Formula & Symmetry & System & Theory & Remark & Energy of formation [eV/atom] & experiment \\
\hline
lautite (CuAsS) & - & - & PET-OMAD-S (machine-learned potential) & - & -0.19 & formation enthalpy -64.11 kJ/mol (298 K, EMF with Cu+ solid electrolyte) \\
aluminum indium oxide (Al$_{5}$In$_{3}$O$_{12}$) & P1, no. 1 & - & PBEsol & - & -2.51 & - \\
Mg$_{2}$Ag$_{4}$Ge$_{2}$Te$_{5}$S$_{3}$ & P1, no. 1 & - & PBEsol & - & -0.31 & - \\
alpha-Li$_{2}$O & - & - & PW91 & doubtful: it includes the strain energy of another functional's geometry & -1.86 & formation enthalpy -597.9 kJ/mol, or -2.066 eV/atom (cubic, 298.15 K) \\
hafnium zirconium selenide (Hf$_{2}$ZrSe$_{6}$) & C2/m, no. 12 & - & PBE+D3(BJ) & - & -1.34 & - \\
tistarite (Ti$_{2}$O$_{3}$) & - & - & BLYP & doubtful: it includes the strain energy of another functional's geometry & -3.09 & formation enthalpy -1520 kJ/mol (α, 298 K) \\
Li$_{2}$Pd$_{7}$Pt$_{5}$Cd$_{2}$ intermetallic & I$\bar{4}$2m, no. 121 & - & PET-OMat-S (machine-learned potential) & - & -0.28 & - \\
Bi$_{2}$Sb$_{2}$SeTe$_{5}$ & Pm, no. 6 & free-standing 2D crystal, 1 layer & PET-OMat-S+D3(BJ) (machine-learned potential) & - & -0.12 & - \\
NbMoSn2S5Se3 & Cm & - & LDA & - & -0.64 & - \\
Zn$_{3}$HgTe$_{3}$Se & Cm, no. 8 & - & PET-MAD-S 1.6 (machine-learned potential) & - & -0.52 & - \\
cesium rubidium oxide (CsRb$_{7}$O$_{4}$) & R3m, no. 160 & - & PBEsol & - & -0.96 & - \\
BiSbSe$_{2}$Te & C2/m, no. 12 & free-standing 2D crystal, 1 layer & PBE+D3(BJ) & - & -0.17 & - \\
Pt2CdGa3 & Pn-3m & - & PBEsol & - & -0.43 & - \\
zirconium titanium silicide (ZrTiSi$_{2}$) & Pmn2$_{1}$, no. 31 & - & PBEsol & doubtful: it includes the strain energy of another functional's geometry & -0.93 & - \\
As$_{2}$Se$_{3}$ & R$\bar{3}$m, no. 166 & free-standing 2D crystal, 1 layer & r2SCAN+rVV10 & doubtful: it includes the strain energy of another functional's geometry & -0.05 & - \\
TiCuSb & P63/mmc & - & PBEsol & - & -0.17 & - \\
Sn$_{2}$Si$_{2}$Ge$_{3}$C & R3m, no. 160 & - & PBE & - & 0.28 & - \\
CdMgZn2Se4 & P-42m & - & PBEsol+D3(BJ) & doubtful: it includes the strain energy of another functional's geometry & -0.67 & - \\
tantalum oxide (Ta$_{2}$O$_{5}$) & Pbam, no. 55 & - & rSCAN & doubtful: it includes the strain energy of another functional's geometry & -2.98 & Ta2O5 (phase not stated): formation enthalpy -2062 kJ/mol, or -3.0528 eV/atom \\
GeIn2Te4 & R3m & sheet, 1 layer & LDA & - & -0.19 & - \\
K2Zn2O3 & P21/c & - & PBE+D3(BJ) & - & -1.43 & - \\
lead hafnium titanium oxide (Pb$_{2}$HfTiO$_{6}$) & R3m, no. 160 & - & PBE & - & -2.44 & - \\
zirconium tantalum carbide (Zr$_{3}$Ta$_{2}$C$_{5}$) & R$\bar{3}$m, no. 166 & - & PET-OMAD-S (machine-learned potential) & - & -0.90 & - \\
Li3Bi & P63/mmc & - & SCAN & doubtful: it includes the strain energy of another functional's geometry & -0.61 & Li3Bi (Fm-3m): formation enthalpy -232.3 kJ/mol \\
Ga8Te4SeS3 & P3m1 & - & PBE+D3(BJ) & - & -0.43 & - \\
Sb$_{4}$SSe$_{2}$Te$_{3}$ & Cm, no. 8 & - & PBE+D3 & - & -0.21 & - \\
HgZnMg$_{2}$SeTe$_{3}$ & Pm, no. 6 & - & PBEsol & - & -0.56 & - \\
tin copper oxide (SnCuO$_{2}$) & P4mm, no. 99 & free-standing 2D crystal, 1 layer & MACE-MPA-0 (machine-learned potential) & doubtful: it includes the strain energy of another functional's geometry & -0.96 & - \\
lanthanum yttrium aluminum oxide (La$_{3}$YAl$_{4}$O$_{12}$) & Im$\bar{3}$m, no. 229 & - & PBEsol & - & -3.38 & - \\
CoNiAl$_{2}$ intermetallic & Pmc2$_{1}$, no. 26 & - & PBEsol & - & -0.48 & - \\
PbAs$_{2}$Se$_{2}$Te$_{2}$ & R$\bar{3}$m, no. 166 & free-standing 2D crystal, 1 layer & PET-OMAD-S (machine-learned potential) & doubtful: it includes the strain energy of another functional's geometry & -0.15 & - \\
HfZrTi2Ge2Si6 & C2 & - & LDA & doubtful: it includes the strain energy of another functional's geometry & -0.58 & - \\